Computed values

compound & symmetry & system & theory & remark & result & observed \\
\hline
Fe3N2 & R-3c, no. 167 & - & HSE06 & - & mean density of states in a window of roughly ±0.2 eV centred on EF 0.586 states/eV per atom & - \\
H2MnO2 & C2/m & - & rev-vdW-DF2 & - & average volume per atom 8.8 Å³ per atom & H2MnO2 (P-3m1): volume 8.20 Å³/atom (300 K, diffraction) \\
Ca2MnO3Br & P4/nmm, no. 129 & - & rVV10 & not the ground state; without LO-TO splitting & highest optical phonon frequency at Γ 587 cm⁻¹ & - \\
ScIn3AlN5 & R3m & - & r²SCAN & - & average volume per atom 14.3 Å³ per atom & - \\
TiPdPb & F-43m, no. 216 & - & EAM (force field) & - & average volume per atom 23.6 Å³ per atom & - \\
FeRh4ZnIn2 & P4/mmm & - & r²SCAN & - & wavenumber of the lowest-lying optical phonon at the Brillouin zone centre (negative if imaginary) 89.26 cm⁻¹ & - \\
NbRu & Pm-3m, no. 221 & constrained to the VRu lattice & r²SCAN & doubtful & second-order elastic constant C11 383.9 GPa & - \\
Fe3Au8 & C2/m, no. 12 & AFM, alternating (010) planes & HSE06 & - & net spin moment 0.00 μB per atom & - \\
CoCu2 & P-3m1, no. 164 & - & PBEsol & - & calculated electronic band gap 0.00 eV & - \\
BaTaP2 & R-3m, no. 166 & - & r²SCAN & - & Debye temperature ΘD from the average sound velocity 326.5 K & - \\
Sn3P4 & P-43m, no. 215 & +1.6% equibiaxial strain in (111) & PET-OMAD-S+D3(BJ) (machine-learned potential) & - & energy difference ΔE with respect to the unstrained lattice 3.591 meV per atom; half-trace of the in-plane stress tensor (compression negative) 1.528 GPa & - \\
Nb5In3 & Cmmm & - & HSE06 & - & E_f -0.07 eV atom⁻¹ & - \\
Cd6STe5 & P3m1, no. 156 & - & PBEsol & - & calculated minimum direct band gap 0.330 eV & - \\
MgCoNi3O8 & R-3m, no. 166 & +3% equibiaxial strain in (11-20) & HSE06 & doubtful: the cells may differ in a second way, such as a distortion that only some of them made, so their differences needn't come from the stated change & mean density of states in a window of roughly ±0.4 eV centred on EF 0.370 states/eV per atom; energy difference ΔE with respect to the unstrained lattice 11.17 meV per atom & - \\
HgSe & P3221 & +0.8% uniaxial strain along [1-100] & DD-r2SCANH & - & calculated electronic band gap 2.15 eV & unstrained HgSe (F-43m): band gap 0.0 eV (zero-gap material) \\
GaS & R-3m, no. 166 & +2.4% uniaxial deformation along [11-20] & B3PW91 & - & calculated electronic band gap 2.70 eV & GaS (3-layer polytype, R-3m): band gap 2.55 eV (film, room-temperature photoluminescence) \\
Sn4Zn4Te3Se5 & Cmm2, no. 35 & Cmm2 ordering, 58% unlike pairs & rev-vdW-DF2 & - & average volume per atom 28.4 Å³ per atom & - \\
MnFeCo2Pt4 & Pmm2, no. 25 & - & PBEsol & - & density 15.77 g/cm³; mean nearest-neighbour distance 2.582 Å; lattice constant a 3.768 Å; unit cell dimension b 3.785 Å; unit cell dimension c 7.448 Å; ⟨d⟩ from the Pt site to its 12 NNs 2.679 Å & - \\
Hf3Fe & Pm-3n, no. 223 & - & r²SCAN & not the ground state & mean density of states in a window of roughly ±0.2 eV centred on EF 1.111 states/eV per atom; spin polarisation near the Fermi level 4.14 %; arithmetic mean of the Voigt and Reuss shear moduli 28.71 GPa; Hill-averaged Young's modulus 79.32 GPa; second-order elastic constant C11 140.7 GPa; second-order elastic constant C12 97.01 GPa & - \\
SbTeSe3 & P21/m, no. 11 & - & HSE06 & doubtful: it includes the strain energy of another functional's geometry & E_f 0.00 eV atom⁻¹ & - \\
FeRuIr4 & P2/m, no. 10 & - & LDA & - & net spin moment 0.28 μB per atom & - \\
Sr2PbB3P3O15 & C2, no. 5 & +2% uniaxial deformation along [100] & PBEsol & - & calculated electronic band gap 4.88 eV & - \\
CoCu3Al3 & R3m & - & PBEsol & - & E_f -0.13 eV atom⁻¹ & - \\
LaPS & Pnma, no. 62 & - & PBEsol & doubtful: the gap is so narrow that the bands may be inverted & CBM effective mass 0.32 m0 & - \\